Simulation summary

* GeSe2(1 0 0) surface (No. 43), 12.7 Å film: HSE06@PBE theoretical band gap 1.84 eV; vs expt.: bulk GeSe2 (amorphous): optical gap 2.2 eV (optical absorption)
* CeAsS (No. 129): PBE volume 21.9 Å³/atom
* Sb2Se3 (No. 62), two-dimensional crystal, 2 layers: PBE0@PBE ionization energy 5.60 eV; vs expt.: Sb2Se3 (orthorhombic, Pbnm setting, Pnma): ionisation energy 5.13 eV ((100) face, XPS valence band edge and secondary electron cut-off)
* Ge7Si (P3m1), P substituting for Si, 1 in 4: PBEsol (remark: doubtful) substitution energy 0.27 eV
* HfNbCN (No. 160): MACE-MPA-0 (machine-learned potential) formation energy -1.15 eV/atom
* FeCoNiAl(1 1 0) surface (No. 99), 8.1 Å film: PBEsol mean distance to the nearest neighbour 2.389 Å, distance between the film's outermost nuclei 6.427 Å, shortest distance between two atoms 2.299 Å
* LiNbS3 (R-3): SevenNet-l3i5 (machine-learned potential) volume 20.2 Å³/atom
* Na2Cu2TeO6 (No. 12), neutral interstitial hydrogen, 33-atom cell: r2SCAN theoretical gap between filled and empty levels 0.065 eV